At the GGA-PBEsol level, wurtzite gallium arsenide(11-20) (No. 186) (10.0 Å thin film) shows a computed lowest direct bandgap of 1.270 eV. Experimentally, bulk GaAs (cubic, F-43m) has a band gap of 1.42 eV (direct).
According to GGA-PBE, Ba2HfO4 (I4/mmm) has a computed lowest direct bandgap of 3.711 eV.
At the HSE06 hybrid DFT level, B2AlP2As(11-20) (No. 156) (3.5 Å thin film) shows a computed lowest direct bandgap of 2.233 eV.
According to HSE06@PBE, Ga3AlN4(11-20) (No. 156) (6.4 Å thin film) has a computed lowest direct bandgap of 3.157 eV. Measurements on Ga3AlN4 (alloy, P63mc) find a band gap of 3.95 eV (film, 106 nm, 300 K, spectroscopic ellipsometry).
At the HSE06@PBE level, a (11-20) film of yttrium orthoaluminate (thickness t ≈ 11 Å (ordered-cell indices), Se substitution at the outermost O sites) shows a computed lowest direct bandgap of 3.878 eV.
At the DFT-LDA level, In3P2As (No. 156) shows a computed lowest direct bandgap of 0.172 eV.
According to DFT-LDA, a sheet of MgI2O6 (No. 143) (1-layer slab) has a computed lowest direct bandgap of 2.911 eV.
At the GGA-PBEsol level, the (111) surface of antifluorite K2PtCl6 (Fm-3m) (17.3 Å film) shows a computed lowest direct bandgap of 1.833 eV.
At the PBE0@PBE level, MgZn3O4(010) (No. 8) (4.9 Å thin film) shows a computed lowest direct bandgap of 4.411 eV. Measurements on MgZn3O4 (alloy, P63mc) find a band gap of 3.83 eV (film, optical absorption).
According to GGA-PBE, calcium selenite(110) (No. 62) (7.8 Å thin film) has a computed lowest direct bandgap of 4.174 eV.
According to PBE+D3(BJ), Sb2O2BrI (No. 99) has a computed lowest direct bandgap of 1.645 eV.
According to HSE06@PBE, a sheet of δ-gallium selenide (No. 186) (1-layer slab) has a computed lowest direct bandgap of 2.937 eV. In experiments on GaSe (P63mc), the band gap is 2.3 eV (film, 3 layers, 77 K, scanning tunnelling spectroscopy).
At the HSE06@PBE level, a sheet of alpha-tin selenide (1-layer slab) shows a computed lowest direct bandgap of 1.306 eV. Experimentally, bulk SnSe (Pnma) has a smallest direct gap of 1.3 eV (bulk).
According to r2SCAN meta-GGA, the (11-20) surface of AlVC2 (R3m) (9.8 Å film) has a computed lowest direct bandgap of 0.951 eV.
At the HSE06 hybrid DFT level, zirconium titanate (No. 13) shows a computed lowest direct bandgap of 4.460 eV. Experiment gives ZrTiO4 (alloy, Pbcn) a band gap of 3.65 eV (diffuse reflectance at room temperature).
At the PBE0@PBE level, wurtzite zinc sulfide(10-10) (No. 186) (6.7 Å thin film) shows a computed lowest direct bandgap of 4.207 eV. In the lab, bulk ZnS (2H, P63mc) shows a band gap of 3.91 eV (2 K, gap at Gamma).
At the HSE06@PBE level, a sheet of Sn2Ge2SSe3 (Pm) (1 layer) shows a computed lowest direct bandgap of 1.555 eV.
At the HSE06@PBE level, a sheet of In2SeS (No. 164) (2 layers thick) shows a computed lowest direct bandgap of 1.921 eV.
According to PBE0@PBE, the (11-20) surface of wurtzite AlSb (P63mc) (10.9 Å film) has a computed lowest direct bandgap of 2.510 eV. Experimentally, bulk AlSb (zincblende, F-43m) has a smallest direct gap of 2.22 eV (298 K, electroreflectance).
According to HSE06@PBE, a (100) slab of stishovite (silica) (16.9 Å thin film) has a computed lowest direct bandgap of 6.520 eV. In the lab, bulk SiO2 (P42/mnm) shows an optical gap of 8.75 eV (single crystal, 290 K, optical absorption threshold).
According to GGA-PBEsol, KInS2(110) (No. 122) (5.1 Å thin film) has a computed lowest direct bandgap of 2.813 eV.
According to r2SCAN+rVV10, InAlP2(11-20) (No. 160) (6.0 Å thin film) has a computed lowest direct bandgap of 0.934 eV. As measured, Al0.5In0.5P (alloy, F-43m) has a smallest direct gap of 2.61 eV (film, 6e+17 carriers per cm³, p-type cladding layer in laser structure, photoreflectance).
According to HSE06 hybrid DFT, MoSSe (P3m1) has a computed lowest direct bandgap of 1.635 eV.
At the HSE06 hybrid DFT level, a (0001) film of alumina (thickness ~9 Å, In replacing the outermost Al atoms) shows a computed lowest direct bandgap of 3.454 eV.
According to DFT-LDA, a sheet of lead bromide (No. 186) (2 layers thick) has a computed lowest direct bandgap of 2.512 eV. As measured, bulk PbBr2 (Pnma) has an optical gap of 3.93 eV (8 K, two-photon excitation spectroscopy).
According to GGA-PBEsol, boron phosphide(11-20) (No. 166) (8.1 Å thin film) has a computed lowest direct bandgap of 0.428 eV. Experimentally, BP (F-43m) has a smallest direct gap of 4.25 eV (film, photo- and electroreflectance).
According to PBE+D3(BJ), a sheet of Zr2SnPtS8 (C2/m) (1 layer) has a computed lowest direct bandgap of 1.026 eV.
According to HSE06+D3(BJ)-ATM, Ga3AlAs4 (No. 160) has a computed lowest direct bandgap of 1.601 eV. When Ga0.75Al0.25As (alloy, F-43m) is measured, the band gap is 1.81 eV (film, 300 K, direct, reflectivity).
At the r2SCAN meta-GGA level, TiWO4 (P-421m) shows a computed lowest direct bandgap of 0.622 eV.
At the SCAN level, Hg2Zn3S4Se(010) (No. 44) (5.9 Å thin film) shows a computed lowest direct bandgap of 1.372 eV.
At the HSE06 hybrid DFT level, GeSn2N4 (P21/m) shows a computed lowest direct bandgap of 1.891 eV.
According to PBE+D3, a sheet of BiSbSTe2 (No. 160) (1-layer slab) has a computed lowest direct bandgap of 0.942 eV.